DFT results

Formula, Space group, System, Method, Theoretical smallest direct gap [eV], lab value
zinc-blende boron phosphide, "F4̄3m, no. 216", "(110)-oriented surface, 8.0 Å thick film", HSE06@PBE, 2.011, "BP (F-43m): smallest direct gap = 4.25 eV (film, photo- and electroreflectance)"